[HSE06] Cs₂F₆Th (I4/mmm): total magnetic moment per atom = 0.00 μB per atom
[r2SCAN] AlB₂Li (R3m): E_f = -0.15 eV/atom
[DD-r2SCANH with spin-orbit coupling] Ba₃Cl₄Cs₂Ge (Immm): computed band gap = 0.68 eV
[HSE06] AlGaTe₂ (Cm): computed minimum direct band gap = 1.80 eV
[r2SCAN] CoFe₂Ir (Fm3̄m): ρ = 11.86 g/cm³, E_compound − E_competing phases = 23 meV atom⁻¹, cohesive energy (E_coh) = 5.48 eV/atom, density of states at the Fermi energy = 0.63 per eV per atom
[r2SCAN+U] BiFe₂KO₅ (P2/c): computed band gap = 2.95 eV; vs measured: BiFe2KO5 (phase not stated): band gap = 1.6 eV
[r2SCAN] B₄NpRe (Pbam) (remark: the magnetic order is undecided): maximum local magnetic moment = 2.98 μ_B, saturation magnetic polarisation J_s = 0.56 T, abs(P(E_F)) = 54 %
[r2SCAN+rVV10] AgCd₂S₄Tl (P4̄2c): total magnetic moment per atom = 0.00 μB per atom
[r2SCAN+D4] C8H10O2S2 (P1): computed band gap = 3.32 eV
[r2SCAN] high-temperature hexagonal Al₂BaO₄: computed minimum direct band gap = 4.69 eV; vs measured: Al2BaO4 (P63): optical gap = 6.5 eV (roughly, at 10 K, by ultraviolet excitation spectroscopy, on a powder)
[r2SCAN] CaCs₂F₄ (I4/mmm): volume per atom = 21.4 Å^3/atom
[PBE] Br₃RhTe₆ (R3̄): computed minimum direct band gap = 0.71 eV
[r2SCAN] B₂Bi₂Ca₅Pd₉ (P6̄m2): volume per atom = 18.7 Å^3/atom
[PBE] NaRbSe (Pnma): ρ = 3.34 g/cm³, E_compound − E_competing phases = 14 meV atom⁻¹, cohesive energy (E_coh) = 2.58 eV/atom
[r2SCAN+U+rVV10] Ca₂Fe₂O₅ (Pmc2₁): energetic preference for ferromagnetism over the lowest-lying alternative ordering = -227 meV per magnetic atom
[r2SCAN+U] FeLiO₂ (P2₁): E_f = -1.91 eV/atom; vs measured: FeLiO2 (alloy, Fm-3m): formation enthalpy = -1.945 eV/atom (solution calorimetry)
[r2SCAN] As₂BaFe (P2₁/m): maximum local magnetic moment = 2.96 μ_B, saturation magnetic polarisation J_s = 0.00 T, abs(P(E_F)) = 0.0 %, energetic preference for ferromagnetism over the lowest-lying alternative ordering = -310 meV per magnetic atom
[r2SCAN+rVV10] AgBiSe₂ (R3̄m): ρ = 8.03 g/cm³, cohesive energy (E_coh) = 3.10 eV/atom; vs measured: AgBiSe2 (P-3m1): density = 7.95 g/cm³ (300 K, X-ray density)
[r2SCAN] antiperovskite AlLa₃N: volume per atom = 26.6 Å^3/atom
[r2SCAN+rVV10] BrCl₂Cu₃ (I4/mmm): total magnetic moment per atom = 0.00 μB per atom
[r2SCAN] Al₉Hf₄Ni₂Sc₄ (P6̄m2), spin-unpolarized: volume per atom = 17.5 Å^3/atom
[r2SCAN] Co₃Fe₂Zr (P6/mmm): computed band gap = 0.00 eV
[r2SCAN] GeMn₂O₄ (Fd3̄m): maximum local magnetic moment = 4.15 μ_B, saturation magnetic polarisation J_s = 0.00 T, energetic preference for ferromagnetism over the lowest-lying alternative ordering = -83.3 meV per magnetic atom
[r2SCAN] LiS₂Sb (C2/c): ρ = 3.51 g/cm³, E_compound − E_competing phases = 7 meV atom⁻¹, cohesive energy (E_coh) = 3.27 eV/atom
[r2SCAN+rVV10] AuCrS₂ (R3̄m): total magnetic moment per atom = 0.00 μB per atom
[r2SCAN+rVV10] Cl₅RbTc (C2/c): maximum local magnetic moment = 1.96 μ_B, saturation magnetic polarisation J_s = 0.00 T, energetic preference for ferromagnetism over the lowest-lying alternative ordering = -9.2 meV per magnetic atom
[PBE] HfTa2VO6 (P1), no spin: computed minimum direct band gap = 0.90 eV
[r2SCAN+U] KCoIO6 (Imma): computed minimum direct band gap = 1.16 eV
[rev-vdW-DF2] F₂SSn₂ (Imm2): total magnetic moment per atom = 0.00 μB per atom
[PBEsol] Al₃LaPd₂ (C2/m): mean linear thermal expansion coefficient at 300 K (full QHA, PBEsol) = 12.2 10⁻⁶/K, fraction of the positive contribution to thermal expansion canceled by modes with negative Grüneisen parameters at 300 K (PBEsol) = 0.0 %
[r2SCAN] Ag₄Li₂S₃ (I4̄2m): ρ = 4.90 g/cm³, cohesive energy (E_coh) = 3.20 eV/atom
[r2SCAN] LiAsF4 (C2): total magnetic moment per atom = 0.00 μB per atom